When LiTaO3 (rhombohedral, R3c) is measured, the formation enthalpy is -1416 kJ/mol (powder, 298 K, oxide melt solution calorimetry with thermochemical cycle). PBEsol predicts that LiTaO3 [R-3c] has a formation energy per atom of -2.77 eV per atom.
PET-OMAD-S (machine-learned potential) gives TaAlAg2 [Pccm] (2 + 2 superlattice) a formation energy per atom of 0.05 eV per atom.
Experimentally, CsBr (Pm-3m) has a formation enthalpy of -97.5 kcal/mol, or -2.11 eV/atom (single crystal, 298 K). PBEsol predicts that CsCl-type CsBr [Pm-3m] has a formation energy per atom of -1.91 eV per atom.
Experiment gives SrH2 (Pnma) a formation enthalpy of -179.9 kJ/mol, or -0.6215 eV/atom (298 K). PET-OMat-S+D3(BJ) (machine-learned potential) gives SrH2 [Fm-3m, cubic] a formation energy per atom of -0.60 eV per atom.